YMoO3 in Pnma was studied in PBEsol+DMFT (remark: not the ground state), where its computed bandgap equals 1.5 eV.
Within rVV10, Pb₅SnS₅Te in #156 (-2% biaxial strain in the (11-20) plane) is found to have a computed bandgap of 0.0 eV.
Within PBEsol, Rb₂LuGaBr₃Cl₃ in #1 is found to have a computed bandgap of 3.3 eV.
Within MS-PBEl, Ga₃NAs₂ in #156 is found to have a computed bandgap of 0.0 eV.
Within rSCAN, Mg₂Hg₄Se₃S₃ in #1 is found to have a computed bandgap of 0.6 eV.
Within PBEsol, MgTiCuZn in F-43m (+1% biaxial strain in the (110) plane) is found to have a computed bandgap of 0.0 eV.
AlB₄P₅ in #160 was studied in PBEsol, where its computed bandgap equals 0.0 eV.
Within TASK, PbBrI in #11 (-2% biaxial strain in the (100) plane) is found to have a computed bandgap of 4.0 eV.
Ag10InSn in C2/m (+1.5% biaxial strain in the (001) plane) was studied in HSE06, where its computed bandgap equals 0.0 eV.
AgAl in #123 was studied in HSE06, where its computed bandgap equals 0.0 eV.
ordered CdS₀.₆Se₀.₄ in #71 was studied in r2SCAN, where its computed bandgap equals 0.2 eV.
Within HSE06, CdTl₄P₄S in #160 (at 1 GPa) is found to have a computed bandgap of 0.0 eV.
Within DD-r²SCANH+SOC, MgZn₂AsClI₂ in #6 is found to have a computed bandgap of 3.4 eV.
Pb3SnS4 in R-3m was studied in HSE06, where its computed bandgap equals 0.5 eV.
Within HSE12, Sr₂HfSe₄ in #139 (on the lattice of Ba2HfSe4) is found to have a computed bandgap of 1.4 eV.
Sc₂GaAlN₄ in #123 was studied in HSE06, where its computed bandgap equals 1.5 eV.
Within HSE06+D3(BJ), 2H-NbSe₂ (+4.5% biaxial strain in the (0001) plane) is found to have a computed bandgap of 0.0 eV. Measurements on unstrained NbSe2 (P63/mmc) find a band gap of 0 eV (a metal, no gap).
Within HSE06, PtNiAl₂ in #225 is found to have a computed bandgap of 0.0 eV.
BaSr₅Si₂O₁₀ in #42 (-3.6% biaxial strain in the (001) plane, other dimensions held) was studied in HISS+SOC, where its computed bandgap equals 6.2 eV.
Within r²SCANh, Ag₂MnSnS₄ in #121 is found to have a computed bandgap of 1.6 eV. Experiment gives Ag2MnSnS4 (monoclinic) a band gap of 2.0 eV.
Within HSE06, Ga2Al3P3As2 in Imm2 (at 1 GPa) is found to have a computed bandgap of 2.1 eV.
Within AM05, HfZrMoRh in F-43m is found to have a computed bandgap of 0.0 eV.
Within HSE06, RbNa₄CuO₂Se in #123 is found to have a computed bandgap of 2.6 eV.
Sn2Si3 in R3m was studied in r²SCAN+SOC, where its computed bandgap equals 0.0 eV.
Within HSE06@PBE, smithsonite (ZnCO₃) is found to have a computed bandgap of 5.8 eV.
InAl₂GaBAs₅ in #8 (+3% biaxial strain in the (001) plane) was studied in HSE06, where its computed bandgap equals 1.2 eV.
Al₃BN₂P₂ in #115 (+0.8% biaxial strain in the (001) plane) was studied in optB88-vdW, where its computed bandgap equals 0.7 eV.
BN in Fmm2 (+2% biaxial strain in the (010) plane, other dimensions held) was studied in r2SCAN, where its computed bandgap equals 3.8 eV. Experiment gives unstrained BN (hexagonal, P63/mmc) a band gap of 5.97 eV (bulk).
Ca₂Rh₃Sb in #166 (on the lattice of Ca2Rh3As) was studied in HSE06, where its computed bandgap equals 0.0 eV.
Within GLLB-SC, MgCd2STe2 in Cm is found to have a computed bandgap of 2.1 eV.
ordered Zr₀.₅Ti₀.₅Se₂ in #10 was studied in BEEF-vdW (remark: doubtful: it relaxed to a cell whose proportions differ from the given one's by over 8%), where its computed bandgap equals 0.0 eV.
Cu₂ZnSnS₄ in #82 (+2.4% biaxial strain in the (001) plane) was studied in HSE06, where its computed bandgap equals 1.2 eV.